Computed values

With DFT-PBEsol, we obtain for β-Si3N4 [P63/m] (-1.5% uniaxial strain along [0001]) a computed smallest direct gap of 4.566 eV. Measurements on unstrained Si3N4 (γ, spinel, Fd-3m) find a band gap of 5.05 eV.
With DFT-PBE, we obtain for B20 NiSi [P213] a volume of 11.6 Å³/atom. In experiments on NiSi (Pnma), the volume is 12.10 Å³/atom (diffraction).
With DFT-PBE, we obtain for rutile TiO2 [P42/mnm, tetragonal] (P = 2.5 GPa) (remark: without LO-TO splitting) a highest zone-center phonon frequency of 783 cm-1. In experiments on TiO2 (rutile, P42/mnm) at ambient pressure, the highest zone-centre phonon is 826 cm⁻¹ (Raman).
With DFT-PBE, we obtain for Cu2GePAs [P4mm, tetragonal] (constrained to the Cu2PbPAs lattice) (remark: doubtful) a density of states within about 0.2 eV of the Fermi level of 0.469 states/eV per atom.
Calculations on Zn2HgSeTe2 [P3m1, trigonal] (under biaxial strain of -3.6% in the (0001) plane) with PBEsol+D3(BJ) (remark: without LO-TO splitting) yield a highest zone-center phonon frequency of 244 cm-1.
With rVV10, we obtain for alpha-MoCl3 [C2/m, monoclinic] a shortest distance from Cl to its first shell of neighbours of 2.394 Å and a longest distance from Cl to its first shell of neighbours of 2.544 Å.
With DFT-PBE, we obtain for NiSm2Si4 [Cmcm, orthorhombic] (remark: 4f levels left out) a computed gap between filled and empty bands at the mesh's k-points, which can be wider than the band gap (0 if under 0.1 eV) of 0.00 eV.
Calculations on CaSrSTe [R3m, rhombohedral] (-1% strain applied along the [0001] axis) with DFT-PBE yield a mean transverse strain of 0.290 %.